Sr5CaO6 [C2/m], -1% biaxial strain in the (010) plane by HSE06 hybrid DFT => cell length a 6.194 Å, unit-cell parameter b 10.91 Å, c-axis lattice parameter 6.191 Å, mass density 4.834 g cm⁻³, mean distance to the closest neighbouring atom 2.498 Å, minimum first-shell distance around O 2.457 Å
RhAuCu4 [Pmmm] by GGA-PBEsol => cell length a 2.710 Å, c-axis lattice parameter 8.172 Å, mass density 12.04 g cm⁻³, mean distance to the closest neighbouring atom 2.554 Å
C18H16N2O4 [P-1], at 3 GPa by r2SCAN+D3(BJ) => cell length a 5.586 Å, unit-cell parameter b 7.263 Å, c-axis lattice parameter 8.378 Å, mass density 1.674 g cm⁻³, mean distance to the closest neighbouring atom 1.123 Å, minimum first-shell distance around H 1.076 Å [experimental value: C18H16N2O4 (P-1): a = 5.741, b = 8.219, c = 8.838 Å (single crystal, 293 K, single-crystal X-ray diffraction, on the paper's own axes)]
Cu2HgZrS2Te2 [C2], -0.75% uniaxial strain along [001] by HSE06 hybrid DFT => cell length a 13.16 Å, unit-cell parameter b 5.927 Å, c-axis lattice parameter 5.875 Å, mass density 5.951 g cm⁻³, mean distance to the closest neighbouring atom 2.458 Å, minimum first-shell distance around S 2.328 Å
Ga7N2P2As3 [R3m] by r2SCAN meta-GGA => cell length a 3.752 Å, c-axis lattice parameter 64.40 Å, mass density 5.093 g cm⁻³, mean distance to the closest neighbouring atom 2.215 Å, minimum first-shell distance around As 2.361 Å, longest As bond length in the first coordination shell 2.440 Å
B20 CoSi by r2SCAN meta-GGA => cell length a 4.383 Å, mass density 6.864 g cm⁻³, mean distance to the closest neighbouring atom 2.293 Å, minimum first-shell distance around Co 2.293 Å, longest Co bond length in the first coordination shell 2.696 Å [experimental value: a = 4.447 Å (FeSi type (B20), X-ray diffraction), density 6.582 g/cm³ (X-ray)]
ordered MoS1.25Se0.5Te0.25 [P3m1] by r2SCAN+D3(BJ) => cell length a 3.245 Å, c-axis lattice parameter 25.44 Å, mass density 5.938 g cm⁻³, mean distance to the closest neighbouring atom 2.462 Å
VCl3 [C2/m] by r2SCAN+D3(BJ) => cell length a 6.006 Å, unit-cell parameter b 10.39 Å, c-axis lattice parameter 6.120 Å, mass density 2.890 g cm⁻³, mean distance to the closest neighbouring atom 2.378 Å, β angle of the conventional unit cell 108.8 ° [experimental value: VCl3 (R-3): density 2.82 g/cm³ (293 K, pyknometry)]
Ga2SeS [R3m] by r2SCAN+D3(BJ) => cell length a 3.667 Å, c-axis lattice parameter 23.63 Å, mass density 4.534 g cm⁻³, mean distance to the closest neighbouring atom 2.392 Å, minimum first-shell distance around S 2.355 Å, longest S bond length in the first coordination shell 2.355 Å
CBr2Se4 [Pna2_1], +0.75% uniaxial strain along [010] by HSE06+D3 => cell length a 21.20 Å, unit-cell parameter b 4.475 Å, c-axis lattice parameter 8.554 Å, mass density 3.992 g cm⁻³, mean distance to the closest neighbouring atom 2.114 Å, minimum first-shell distance around C 1.828 Å [experimental value: CBr2Se4 (Pna21): a = 21.169, b = 4.176, c = 8.496 Å (diffraction, on the paper's own axes)]
WMoS3Se, sheet, +1% uniaxial strain in its plane, at right angles to a shortest lattice vector by HSE06 hybrid DFT => cell length a 3.179 Å, unit-cell parameter b 5.571 Å, mean distance to the closest neighbouring atom 2.414 Å, geometric thickness (center to center of the outermost atoms) 3.247 Å, minimum first-shell distance around W 2.395 Å, longest W bond length in the first coordination shell 2.523 Å
Fe2TeS6 [P42/mnm], at 15 GPa by r2SCAN meta-GGA => cell length a 5.217 Å, c-axis lattice parameter 10.69 Å, mass density 4.926 g cm⁻³, mean distance to the closest neighbouring atom 2.220 Å, minimum first-shell distance around S 2.188 Å, longest S bond length in the first coordination shell 2.504 Å
KCdCO3F [P-6m2], at 6 GPa by r2SCAN meta-GGA => cell length a 4.935 Å, c-axis lattice parameter 4.330 Å, mass density 4.192 g cm⁻³, mean distance to the closest neighbouring atom 1.733 Å, minimum first-shell distance around F 2.165 Å, longest F bond length in the first coordination shell 2.165 Å [experimental value: KCdCO3F (P-6m2) at ambient pressure: a = 5.132, c = 4.432 Å (293 K, diffraction)]
RuNi2Pt2Pd [P4/mmm] by GGA-PBEsol => cell length a 2.691 Å, c-axis lattice parameter 10.92 Å, mass density 15.02 g cm⁻³, mean distance to the closest neighbouring atom 2.615 Å, minimum first-shell distance around Ru 2.691 Å, longest Ru bond length in the first coordination shell 2.695 Å
Cu4Hg2SnGeS8 [Amm2] by GGA-PBEsol => cell length a 7.787 Å, unit-cell parameter b 7.784 Å, c-axis lattice parameter 10.67 Å, mass density 5.666 g cm⁻³, mean distance to the closest neighbouring atom 2.320 Å
Cu7S5SeTe [R3m], at 12 GPa by r2SCAN meta-GGA => cell length a 3.474 Å, c-axis lattice parameter 66.40 Å, mass density 5.825 g cm⁻³, mean distance to the closest neighbouring atom 2.181 Å, minimum first-shell distance around Te 2.464 Å, longest Te bond length in the first coordination shell 2.478 Å
FeCoNi6 [Cmcm], +0.5% biaxial strain in the (010) plane by GGA-PBEsol => cell length a 4.943 Å, unit-cell parameter b 13.83 Å, c-axis lattice parameter 4.940 Å, mass density 9.186 g cm⁻³, mean distance to the closest neighbouring atom 2.442 Å, minimum first-shell distance around Ni 2.437 Å
ordered VSnS3.5Se0.5 [P3m1], at 1 GPa by rVV10 => cell length a 3.552 Å, c-axis lattice parameter 22.82 Å, mass density 4.279 g cm⁻³, mean distance to the closest neighbouring atom 2.511 Å, average nearest-neighbor distance at the 6-coordinate V site 2.468 Å
VPdAu [Pmmm], -1% uniaxial strain along [001] by r2SCAN meta-GGA => cell length a 2.810 Å, unit-cell parameter b 3.857 Å, c-axis lattice parameter 8.262 Å, mass density 13.14 g cm⁻³, mean distance to the closest neighbouring atom 2.718 Å, minimum first-shell distance around Pd 2.664 Å
NbS2 [P-6m2], at 3 GPa by r2SCAN+D3(BJ) => cell length a 3.295 Å, c-axis lattice parameter 6.247 Å, mass density 4.438 g cm⁻³, mean distance to the closest neighbouring atom 2.455 Å, minimum first-shell distance around S 2.455 Å, longest S bond length in the first coordination shell 2.455 Å [experimental value: NbS2 (P-6m2): a = 3.29 Å (film, 1 layer, 30 K, LEED); NbS2 (rhombohedral, R3m) at ambient pressure: density 4.4 g/cm³ (298 K)]
CuAl2-type AgIn2, +1% uniaxial strain along [110] by r2SCAN meta-GGA (remark: doubtful: the k-mesh, or the interpolation on it, may be too coarse) => cell length a 6.861 Å, c-axis lattice parameter 5.725 Å, mean transverse strain ε_trans -0.463 % [experimental value: unstrained AgIn2 (CuAl2 type, I4/mcm): a = 6.883, c = 5.615 Å]
In2SnS [I-42d], +1.5% biaxial strain in the (001) plane by r2SCAN meta-GGA => cell length a 6.328 Å, c-axis lattice parameter 12.58 Å, mass density 5.018 g cm⁻³, mean distance to the closest neighbouring atom 2.706 Å, minimum first-shell distance around Sn 2.794 Å, longest Sn bond length in the first coordination shell 2.794 Å
Ti2VMoS8 [Pmm2] by r2SCAN+rVV10 => cell length a 3.253 Å, unit-cell parameter b 12.12 Å, c-axis lattice parameter 5.648 Å, mass density 3.722 g cm⁻³, mean distance to the closest neighbouring atom 2.397 Å
Sn6Si3C [I-4m2], at 2 GPa by r2SCAN meta-GGA => cell length a 4.086 Å, c-axis lattice parameter 30.39 Å, mass density 5.293 g cm⁻³, mean distance to the closest neighbouring atom 2.472 Å, minimum first-shell distance around Si 2.403 Å, longest Si bond length in the first coordination shell 2.558 Å
Li2InNiF8 [Cmmm], at 3 GPa by HSE06 hybrid DFT => cell length a 6.425 Å, unit-cell parameter b 6.453 Å, c-axis lattice parameter 6.242 Å, mass density 4.356 g cm⁻³, mean distance to the closest neighbouring atom 1.906 Å, minimum first-shell distance around Ni 1.769 Å
AlB2-type VB2 [P6/mmm], -1.6% biaxial strain in the (0001) plane by r2SCAN meta-GGA => cell length a 2.939 Å, c-axis lattice parameter 3.041 Å, mass density 5.295 g cm⁻³, mean distance to the closest neighbouring atom 1.891 Å, minimum first-shell distance around B 1.697 Å, longest B bond length in the first coordination shell 1.697 Å [experimental value: unstrained VB2 (P6/mmm): a = 2.998 Å; unstrained VB2 (hexagonal, P6/mmm): density 5.1 g/cm³ (theoretical density)]
Fe4NiGa2 [R-3m], +1.5% biaxial strain in the (0001) plane by GGA-PBEsol => cell length a 4.066 Å, c-axis lattice parameter 17.41 Å, mass density 8.427 g cm⁻³, mean distance to the closest neighbouring atom 2.425 Å, minimum first-shell distance around Fe 2.350 Å, longest Fe bond length in the first coordination shell 2.914 Å
Ga2TeS [P-3m1], +1.6% uniaxial strain along [1-100] by HSE06+D3 => cell length a 3.882 Å, c-axis lattice parameter 32.85 Å, mass density 4.680 g cm⁻³, mean distance to the closest neighbouring atom 2.464 Å, minimum first-shell distance around S 2.408 Å, longest S bond length in the first coordination shell 2.431 Å
ordered GeSe0.25Te0.75 [Pm] by HSE06 hybrid DFT => cell length a 4.333 Å, unit-cell parameter b 8.222 Å, c-axis lattice parameter 5.995 Å, mass density 5.865 g cm⁻³, mean distance to the closest neighbouring atom 2.709 Å, β angle of the conventional unit cell 94.15 °
Cs3RhF6 [C2/m], -1% uniaxial strain along [010] by r2SCAN meta-GGA => cell length a 11.40 Å, unit-cell parameter b 6.459 Å, c-axis lattice parameter 6.941 Å, mass density 4.810 g cm⁻³, mean distance to the closest neighbouring atom 2.280 Å, minimum first-shell distance around Rh 1.993 Å
LaPb2TaO6 [I4/m], at 6 GPa by HSE06 hybrid DFT => cell length a 5.853 Å, c-axis lattice parameter 8.595 Å, mass density 9.364 g cm⁻³, mean distance to the closest neighbouring atom 2.135 Å, average nearest-neighbor distance at the 6-coordinate La site 2.341 Å
SnGe12Si [R3m], at 2 GPa by r2SCAN meta-GGA => cell length a 4.012 Å, c-axis lattice parameter 68.84 Å, mass density 5.286 g cm⁻³, mean distance to the closest neighbouring atom 2.436 Å, minimum first-shell distance around Ge 2.385 Å, longest Ge bond length in the first coordination shell 2.618 Å